BaAu (P63/mmc); LDA; volume per atom 37.3 Å³/atom [measured: BaAu (Pnma): volume = 32.83 Å³/atom (diffraction)]
K2I3Cl (P-1); PBEsol+D3 (remark: doubtful); hole eff. mass (directional harmonic avg.) 0.721 m_e
CrRh3 (Pm-3m); r2SCAN-L; volume per atom 13.7 Å³/atom
TaP (tantalum monophosphide) (I41md); PET-MAD-S 1.6+D3(BJ) (machine-learned potential); lowest Γ-point phonon frequency excluding acoustic modes (imaginary reported as negative) 132.1 cm⁻¹
Ag4O3 (I41/amd); BEEF-vdW; volume per atom 17.3 Å³/atom
Au3Al (P63/mmc); PBEsol; volume per atom 16.4 Å³/atom
Ag2PbSnS2Se2 (C2); TPSS; volume per atom 25.9 Å³/atom
Cd2Sn2SeTe3 (R3m), lattice fixed to that of Pb2Sn2SeTe3; HSE06 (remark: doubtful: the cells may differ in a second way, such as a distortion that only some of them made, so their differences needn't come from the stated change); electronic DOS in a window of about ±0.2 eV centered on the Fermi energy 0.025 states/eV per atom
FePtNi10 (C2/m), -0.8% uniaxial strain along [010]; HSE06; calculated band gap Eg 0.00 eV
Zr2Fe2Ga (C2/m); PBEsol; calculated band gap Eg 0.00 eV
V2Al (Cmcm), +3% biaxial strain in the (010) plane; PET-MAD-S 1.6 (machine-learned potential); volume per atom 14.1 Å³/atom
CsPbBiBr6 (P312); PBEsol; formation energy per atom -1.19 eV atom⁻¹
AuAl (P-6m2); PBEsol (remark: without LO-TO splitting); top zone-centre optical mode 241 cm⁻¹
ZnHfN2 (I-42d); PET-MAD-S 1.6 (machine-learned potential) (remark: without LO-TO splitting); top zone-centre optical mode 718 cm⁻¹
BaSr3Au4Sb4 (C2/m); HSE06; formation energy per atom -0.99 eV atom⁻¹
Co2AlSi2 (P-3m1); PBEsol+DMFT; largest paramagnetic-state d-shell local moment at long times 0.038 μ_B; max. d-shell μ_inst 1.285 μ_B; quasiparticle mass enhancement 1.184
MoCuAl (P4/nmm); PBEsol; lowest Γ-point phonon frequency excluding acoustic modes (imaginary reported as negative) 119.7 cm⁻¹; phonon-limited basal-plane resistivity at 300 K 18.39 μΩ cm; phonon contribution to the c-axis resistivity at 300 K 67.03 μΩ cm; electron-phonon coupling constant λ 0.318; electronic mean free path at T = 300 K 8.380 nm
MoCo (P4/mmm), +2% biaxial (001) strain at constant perpendicular cell length; LDA (remark: without LO-TO splitting); top zone-centre optical mode 218 cm⁻¹
BaCaBiBr (R-3m); TPSS (remark: doubtful: it includes the strain energy of another functional's geometry); formation energy per atom -1.51 eV atom⁻¹
BaCaNiSbO6 (F-43m); PBEsol (remark: doubtful: the average over energy may be far from the value at the Fermi level itself, and can even change the other way); electronic DOS in a window of about ±0.4 eV centered on the Fermi energy 0.254 states/eV per atom
CsKAs2O4 (C2); SevenNet-0 (machine-learned potential) (remark: without LO-TO splitting); top zone-centre optical mode 670 cm⁻¹
RbScGeBr6 (P312); MS0 (remark: doubtful); hole eff. mass (directional harmonic avg.) 6.630 m_e
ZrWCoSi2 (I-4m2); SevenNet-l3i5 (machine-learned potential); bulk elastic modulus 182 GPa
RbK2CuSe2 (I4/mmm); r²SCAN (remark: without LO-TO splitting); top zone-centre optical mode 335 cm⁻¹